DFT results

When C54-TiSi2 (uniaxial strain ∥ [100]: +1.2%) is calculated with PET-OMAD-S (machine-learned potential), the average volume per atom is 13.9 Å^3/atom. When unstrained TiSi2 (Fddd) is measured, the volume is 14.14 Å³/atom (diffraction).

We ran GGA-PBEsol on RbCd2AsSe in I-4m2 and found that its ΔHf is -0.39 eV/atom.

We ran GGA-PBE on PbZrO2Se in P4/mmm (external pressure of 2.5 GPa) and found that its wavenumber of the lowest-lying optical phonon at the Brillouin zone centre (negative if imaginary) is -145.3 cm^-1.

When TiMoCN in P3m1 (uniaxial strain ∥ [0001]: +0.5%) is calculated with LDA, the electronic density of states near the Fermi level (within about 0.2 eV) is 0.889 states/eV per atom and the average band velocity magnitude at EF is 2.590 10⁵ m/s.

When NbMo3N4 in P-6m2 (ordered P-6m2 structure with 12% unlike-atom pairs) is calculated with MACE-MPA-0 (machine-learned potential), the incompressibility is 378 GPa.

We ran HSE06 on Mg2LaTaO6 in C2/m and found that its calculated min. direct gap is 4.633 eV.

When Li2SrNb2O7 in I4/mmm (+2% biaxial strain in the (001) plane, other dimensions held) is calculated with GGA-PBE, the conduction-band effective mass is 0.44 m0.

When rhombohedral LaAlO3 (biaxially strained by +2% in the (0001) plane) is calculated with GGA-PBEsol, the strain perpendicular to the (0001) plane is -0.916 %.

We ran GGA-PBEsol on ordered AlP0.5As0.5 in R3m (biaxially strained by +1% in the (0001) plane) and found that its wavenumber of the lowest-lying optical phonon at the Brillouin zone centre (negative if imaginary) is 86.30 cm^-1 and its mean electronic dielectric constant ε∞ is 8.960.

When monoclinic GaAlO3 in C2/m (biaxially strained by -3% in the (001) plane) is calculated with GGA-PBEsol, the longest O bond length in the first coordination shell is 2.026 Å and the strain perpendicular to the (001) plane is 2.093 %.

We ran GGA-PBEsol on TaC in P63/mmc and found that its wavenumber of the lowest-lying optical phonon at the Brillouin zone centre (negative if imaginary) is 177.2 cm^-1.

We ran SevenNet-l3i5 (machine-learned potential) on La4Pd3O10 in I4/mmm (remark: without LO-TO splitting) and found that its highest Γ-point phonon frequency is 550 cm^-1.

We ran GGA-PBEsol on ZrMoSi2 in Pmm2 and found that its ΔHf is -0.42 eV/atom.

We ran GGA-PBEsol on NaOH in R3m (under +1.5% shear between [0001] and [11-20]) and found that its ΔE vs. the undeformed cell is 0.166 meV per atom and its tangential stress is 0.364 GPa.

We ran HSE06 on PbSnO3 in Amm2 and found that its calculated E_gap is 2.19 eV. When PbSnO3 (Fd-3m) is measured, the band gap is 2.8 eV (powder, UV-vis diffuse reflectance).

When pyrite-type CdS2 in Pa-3 is calculated with HSE06@PBE, the calculated E_gap is 2.14 eV.

We ran GGA-PBEsol on CrBO3 in R-3c (spins antiparallel between neighbouring (0001) planes) and found that its maximum site-projected spin moment is 2.340 μB.

We ran SevenNet-0+D3(BJ) (machine-learned potential) on LiLaO2 in R-3m and found that its wavenumber of the lowest-lying optical phonon at the Brillouin zone centre (negative if imaginary) is -151.1 cm^-1.

We ran r²SCAN+D3(BJ) on Zr2As3PS12 in Pm and found that its average volume per atom is 25.7 Å^3/atom.

We ran PET-OMat-S+D3(BJ) (machine-learned potential) on Au4InBi in R3 (-1.5% biaxial strain in the (0001) plane) and found that its ΔE vs. the undeformed cell is 3.694 meV per atom and its average in-plane normal stress (+ tensile, − compressive) is -1.987 GPa.

When Hf2TiSe6 in P-3m1 is calculated with PBE+D3(BJ), the incompressibility is 37 GPa.

When Sr2NbTiO6 in P4/mmm is calculated with r²SCAN, the ΔHf is -3.33 eV/atom.

When ordered W0.5Mo0.5Se1.5Te0.5 in P3m1 is calculated with PET-MAD-S 1.6+D3(BJ) (machine-learned potential), the average volume per atom is 21.8 Å^3/atom.

We ran GFN1-xTB (tight binding) on V4NbN5 in R-3m and found that its arithmetic mean of the Voigt and Reuss shear moduli is 58.75 GPa, its polycrystalline Young's modulus (Hill) is 159.6 GPa, its C11 is 279.4 GPa, its C12 is 199.0 GPa, its C13 is 122.9 GPa and its C33 is 263.0 GPa.

We ran r²SCAN+rVV10 on Co2NiPt in I4/mmm and found that its electronic density of states near the Fermi level (within about 0.2 eV) is 0.729 states/eV per atom, its average band velocity magnitude at EF is 4.280 10⁵ m/s, its degree of spin polarisation around EF is -63.25 % and its maximum site-projected spin moment is 2.012 μB.

When MnFeNi in Imm2 (biaxially strained by +2.4% in the (001) plane) is calculated with vdW-DF-cx (remark: doubtful: the average over energy may be far from the value at the Fermi level itself, and can even change the other way), the electronic density of states near the Fermi level (within about 0.2 eV) is 1.483 states/eV per atom.

We ran HSE03 on LaPbAlZrO6 in F-43m and found that its calculated min. direct gap is 4.519 eV.

When ordered ZnS0.5Se0.5 in P3m1 (+3% equibiaxial strain in (11-20), other strain components zero) is calculated with r²SCAN, the average nearest-neighbour interatomic distance is 2.415 Å, the shortest Se–neighbor distance in the first coordination shell is 2.460 Å and the longest Se bond length in the first coordination shell is 2.520 Å.

When MnRuCo2Pt2Ni2 in P4/mmm (-3.6% biaxial strain in the (001) plane, other dimensions held) is calculated with SevenNet-0 (machine-learned potential) (remark: doubtful: it relaxed to a cell whose proportions differ from the given one's by over 8%), the ΔE vs. the undeformed cell is 42.45 meV per atom and the average in-plane normal stress (+ tensile, − compressive) is -16.85 GPa.

When Fe2Co2N in P4/mmm (biaxially strained by +1.6% in the (001) plane) is calculated with MACE-MPA-0 (machine-learned potential), the average volume per atom is 10.7 Å^3/atom.

We ran HSE06@PBE on a two-dimensional structure of CaH4ZnO4 (in-plane strain: -0.5%, biaxial) and found that its calculated E_gap is 4.69 eV.

When MgZnHf2O6 in R3 is calculated with MACE-MPA-0 (machine-learned potential), the wavenumber of the lowest-lying optical phonon at the Brillouin zone centre (negative if imaginary) is 109.6 cm^-1.